DFT results

body-centered cubic barium; GGA-PBEsol; average DOS within approximately ±0.4 eV of the Fermi level 1.395 states/eV per atom; arithmetic mean of the Voigt and Reuss shear moduli 6.34 GPa; polycrystalline Young's modulus (Hill) 15.55 GPa; second-order elastic constant C11 12.99 GPa; second-order elastic constant C12 7.73 GPa; second-order elastic constant C44 11.26 GPa; vs experiment: shear modulus = 4.9 GPa (bcc), Young's modulus = 13 GPa (bcc), C11 = 12.6 GPa (single crystal), C12 = 8 GPa (single crystal), C44 = 9.5 GPa (300 K, inelastic neutron scattering)
WAlN2 in Cm; GGA-PBE; average DOS within approximately ±0.4 eV of the Fermi level 0.200 states/eV per atom